DFT results

With r2SCAN meta-GGA, we obtain for Sr2Pt2Cd [Immm] a mean atomic volume of 24.9 Å^3/atom. Measurements on it find a volume of 24.86 Å³/atom (293 K, diffraction).
Calculations on Ba6SrO2(O2)5 [Cm] with r2SCAN meta-GGA yield a mean atomic volume of 17.3 Å^3/atom.
Calculations on BaPdAl [I41md] with r2SCAN meta-GGA yield a mean atomic volume of 27.6 Å^3/atom.
Calculations on RhSn [Pnma] with DFT (PBEsol) yield a mean atomic volume of 18.3 Å^3/atom. Experiment gives RhSn (P213) a volume of 16.92 Å³/atom (diffraction).
Calculations on lithium zinc vanadate (LiZnVO4) [R3] with r2SCAN meta-GGA yield a mean atomic volume of 12.9 Å^3/atom.
With r2SCAN meta-GGA, we obtain for Na2CdCl4 [Pbam] a mean atomic volume of 23.6 Å^3/atom.
Calculations on gallium niobate (GaNbO4) [C2/m] with r2SCAN+D4 yield a mean atomic volume of 12.4 Å^3/atom. In experiments on GaNbO4 (C2), the volume is 12.59 Å³/atom (diffraction).
Calculations on LuAP perovskite with r2SCAN+rVV10 yield a mean atomic volume of 9.8 Å^3/atom.
Calculations on Rb2AgCl3 [Pnma] with r2SCAN+rVV10 yield a mean atomic volume of 29.6 Å^3/atom.
Calculations on Ba2HgTeO6 [R-3] with r2SCAN+rVV10 yield a mean atomic volume of 15.0 Å^3/atom.
Calculations on LiBiCdCl6 [R3] with r2SCAN+rVV10 yield a mean atomic volume of 25.1 Å^3/atom.
Calculations on sodium stannate (Na2SnO3) [C2/m] with r2SCAN+rVV10 yield a mean atomic volume of 11.8 Å^3/atom.